First-principles data

Crystal, Space group, System, observed, Functional, Remark, Result
Sr2TiRuO6, P4/mmm, -0.75% biaxial strain in the (001) plane, -, DFT (PBE), -, unit cell dimension a 5.568 Å; c 3.906 Å; density ρ 5.761 g cm⁻³; average nearest-neighbour interatomic distance 2.115 Å; d_min(O–first shell) 1.949 Å; largest O–ligand distance in the first coordination shell 1.988 Å
ordered AlP0.75As0.25, Amm2, -, -, DFT (PBEsol), without LO-TO splitting, highest optical phonon frequency at Γ 426 cm-1
ordered Ta0.2Nb0.8P, Amm2, -, -, DFT (r2SCAN), -, formation energy from the elements -1.1 eV atom⁻¹
MgZnSnGeO6, R3, 2 GPa, -, DFT (PBEsol), -, directionally averaged hole effective mass (harmonic mean) 2.215 m_e
PtNi3Al4, Cmmm, +1.5% [001]/[010] shear strain, -, DFT (PBEsol), -, D(E) averaged from about 0.2 eV below to about 0.2 eV above EF 0.371 states/eV per atom; energy difference ΔE with respect to the unstrained lattice 1.002 meV/atom; shear stress component 1.726 GPa
MgCd2HgTe4, Cm, +2.4% uniaxial strain parallel to [001], -, DFT (PBEsol), -, unit cell dimension a 15.07 Å; length of lattice vector b 4.540 Å; c 8.095 Å; density ρ 5.838 g cm⁻³; average nearest-neighbour interatomic distance 2.800 Å; d_min(Te–first shell) 2.788 Å
IrAgCdSn, P21, -0.8% biaxial strain parallel to (100), -, PET-OMAD-S (machine-learned potential), -, atomic volume 18 Å3/atom
PbSnTe2, R-3m, -, -, DFT (PBE), doubtful, conduction-band effective mass 0.12 m_e
Li2AgBi, F-43m, +0.5% uniaxial strain along [001], unstrained Li2AgBi (F-43m): volume 19.10 Å³/atom (diffraction), DFT (PBEsol), -, atomic volume 19 Å3/atom
Cs2RbF3, I4/mmm, +2.4% biaxial strain parallel to (110), -, DFT (PBE), -, calculated band-gap energy 5.0 eV
La2NiIn5Ga5, I-4m2, +0.8% biaxial strain parallel to (001), -, DFT (r2SCAN), -, calculated band-gap energy 0.0 eV
PdNi2, Immm, +1.5% uniaxial strain parallel to [001], -, rSCAN, -, D(E) averaged from about 0.2 eV below to about 0.2 eV above EF 1.345 states/eV per atom; average vF 2.690 10⁵ m/s; electron spin polarization in an energy window around EF -79.23 %; highest spin magnetic moment among all atomic sites 0.853 μ_B
C54-TiSi2, -, -, -, MS2, -, D(E) averaged from about 0.2 eV below to about 0.2 eV above EF 0.356 states/eV per atom
SnO2, C2/c, -, SnO2 (P42/mnm): volume 11.97 Å³/atom (diffraction), MACE-MPA-0 (machine-learned potential), -, atomic volume 17 Å3/atom
Li2NF, P-6m2, -, -, r2SCAN+D3(BJ), -, D(E) averaged from about 0.2 eV below to about 0.2 eV above EF 0.105 states/eV per atom
Ti6GaPb, P-6m2, -, -, DFT (PBEsol), doubtful: it includes the strain energy of another functional's geometry, formation energy from the elements -0.2 eV atom⁻¹
ZnSnF6, Pm, +2% biaxial strain parallel to (100), -, HSE06@PBE, -, calculated band-gap energy 4.0 eV
rock-salt InSb, Fm-3m, -, InSb (F-43m): volume 33.85 Å³/atom (diffraction), MS2, -, atomic volume 27 Å3/atom
SnPtS4, P2/m, 4 GPa, -, vdW-DF-cx, doubtful: the gap is so narrow that the bands may be crossed or inverted, calculated band-gap energy 0.1 eV
Hf2CoPtSi4, Pm, "+4.5% (001) biaxial strain, out-of-plane dimension fixed", -, DFT (LDA), -, average nearest-neighbour interatomic distance 2.490 Å; d_min(Hf–first shell) 2.661 Å; largest Hf–ligand distance in the first coordination shell 3.237 Å
VTiCN, P4/mmm, -, -, DFT (LDA), -, formation energy from the elements -1.3 eV atom⁻¹
face-centered cubic Ag, -, -, "volume 17.05 Å³/atom (293 K, diffraction)", SevenNet-l3i5 (machine-learned potential), -, atomic volume 18 Å3/atom
ordered Na0.75Li0.25S, P-3m1, -1.2% biaxial strain parallel to (0001), -, HSE06@PBE, -, calculated band-gap energy 2.3 eV
SnGe3SSe3, Pm, +3% uniaxial strain parallel to [001], -, DFT (LDA), -, calculated band-gap energy 0.4 eV